At the DFT-r2SCAN level, the (100) surface of tetragonal tin antimonide (I-4m2) (8.9 Å film) (remark: doubtful) shows a N(E) within ~0.2 eV of EF of 0.377 states/eV per atom.
At the DFT-PBE level, the (110) surface of tetragonal FeCu3 (P4/mmm) (3.6 Å film) shows a work function φ of 4.49 eV.
According to DFT (LDA), a sheet of Janus SnSSe (P3m1) (1 layer) (remark: doubtful) has an E_vac − E_CBM of 5.30 eV.
At the DFT-PBEsol level, the (001) surface of C49 zirconium disilicide (7.3 Å film) shows a surface formation energy of 1.75 J/m².
According to GFN1-xTB (tight binding), cubic In4SbP3 (P-43m) has a mean atomic volume of 28.2 Å3/atom.
According to DFT-PBE, the (100) surface of orthorhombic zinc germanium nitride (5.5 Å film) has a ⟨dNN⟩ of 1.818 Å, a distance between the top and bottom atomic planes of the slab of 3.914 Å and a smallest interatomic separation of 1.777 Å.
According to SevenNet-l3i5 (machine-learned potential), a neutral As interstitial (As_i) in orthorhombic GaAlPAs (Pmm2) (32-atom cell, from the pure elements) has a formation energy of 2.65 eV.
At the AM05 level, orthorhombic TiTaSi4 (F222) (remark: doubtful: it includes the strain energy of another functional's geometry) shows a heat of formation of -0.68 eV per atom.
At the DFT-r2SCAN level, orthorhombic Na3TaNb2O9 (Amm2) shows a heat of formation of -2.82 eV per atom.
At the DFT (LDA) level, Nb2W3Mo2 (C2/m) shows a N(E) within ~0.2 eV of EF of 0.463 states/eV per atom.
At the PET-OMAD-S (machine-learned potential) level, Ta3Cu (Pm-3m) shows a heat of formation of 0.13 eV per atom.
At the AM05 level, the (010) surface of Pd2Pt4Ge3 (Amm2) (5.8 Å film) shows a calculated band gap of 0.00 eV.
At the PBEsol+D3(BJ) level, Ag substituting for Zn in Mg3ZnS4 (Pm-3m) (1 in 4) (remark: doubtful) shows a total magnetic moment per cell of 0.405 μB and a max. atomic spin moment ms of 0.068 μB.
According to DFT (LDA), the (11-20) surface of GaAl4As5 (R3m) (6.1 Å film) (remark: doubtful: it includes the strain energy of another functional's geometry) has a surface formation energy of 0.94 J/m².
According to DFT-r2SCAN, the (11-20) surface of ZnAl3C3 (R3m) (8.4 Å film) (remark: doubtful: it includes the strain energy of another functional's geometry) has a surface formation energy of 1.93 J/m².
At the DFT-PBEsol level, the (101) surface of Th2Al (I4/mcm) (13.5 Å film) shows a work function φ of 3.32 eV.
At the DFT-PBEsol level, the (001) surface of galena (lead sulfide) (Fm-3m) (12.0 Å film) shows a surface formation energy of 0.26 J/m².
According to MACE-MPA-0 (machine-learned potential), the (11-20) surface of rhombohedral lithium osmate (R-3c) (7.6 Å film) has a surface formation energy of 1.26 J/m².
At the PBEsol+SOC level, a slab model of the (100) surface of Au5Ag (about 14 Å thick ({111} on the underlying cubic axes), with Pt for the outermost Au) shows a work function φ of 5.69 eV.
As measured, PbSe (Fm-3m) has a formation enthalpy of -100 kJ/mol, or -0.5182 eV/atom (clausthalite, 298.15 K). At the PET-OMAD-S (machine-learned potential) level, B1 lead selenide shows a heat of formation of -0.53 eV per atom.
According to DFT-PBEsol, the (110) surface of beta-HgS (F-43m) (10.4 Å film) has an E_vac − E_CBM of 5.01 eV.
According to DFT-r2SCAN, triclinic Cd4ZnHgSSe5 (P1) has a mh* (harmonic average over directions) of 0.238 mₑ and an energy relative to the composition-weighted average of Cd4Hg2SSe5 and Cd4Zn2SSe5 in their Cm forms of -1.973 meV per atom.
At the CHGNet 0.3.0 (machine-learned potential) level, the (110) surface of cubic AgSe (F-43m) (8.3 Å film) shows a surface formation energy of 0.15 J/m².
In experiments on AlSb (F-43m), the ionisation energy is 5.2 eV. According to DFT-PBE, the (10-10) surface of wurtzite AlSb (P63mc) (7.6 Å film) has an ionization energy of 4.91 eV.
At the PET-OMAD-S (machine-learned potential) level, rhombohedral GaAl4P3As2 (R3m) shows a min. optical phonon freq. at Γ (imag. as negative) of 49.85 cm^-1.
In experiments on BN (hexagonal layered, P63/mmc), the smallest direct gap is 6.36 eV (film, 300 K, photocurrent excitation spectroscopy). According to DFT-r2SCAN, a free-standing 2D crystal of hexagonal boron nitride (P-6m2) (3 layers) has a calculated lowest direct bandgap of 5.224 eV.
According to SevenNet-l3i5 (machine-learned potential), a neutral O vacancy (4-fold site) in HfZr2TiO8 (I-4) (24-atom cell, from the pure elements) has a formation energy of 5.59 eV.
According to HSE06@PBE, a slab model of the (10-10) surface of zinc oxide (about 11 Å thick, with Cd for the outermost Zn) has an E_vac − E_CBM of 4.53 eV.
At the PBEsol+D3 level, a neutral Sb-on-Ga antisite defect (Sb_Ga) (site 3 of 4) in monoclinic Ga4AlSb5 (Cm) (30-atom cell) (remark: doubtful) shows a total magnetic moment per cell of 0.444 μB and a max. atomic spin moment ms of 0.079 μB.
According to DFT-PBEsol, the (11-20) surface of trigonal CoNiCu (P3m1) (6.2 Å film) has a ⟨dNN⟩ of 2.370 Å, a distance between the top and bottom atomic planes of the slab of 4.933 Å and a smallest interatomic separation of 2.305 Å.
Experiment gives AuCu3 (L12, Pm-3m) a formation enthalpy of -26.8 kJ/mol. At the DFT-PBEsol level, hexagonal AuCu3 (P-6m2) shows a heat of formation of 0.07 eV per atom.
At the DFT-PBEsol level, a Sb-for-Te substitution (Sb_Te) (4-fold site) in a sheet of lanthanum tritelluride (1 in 24) shows a N(E) within ~0.4 eV of EF of 0.655 states/eV per atom.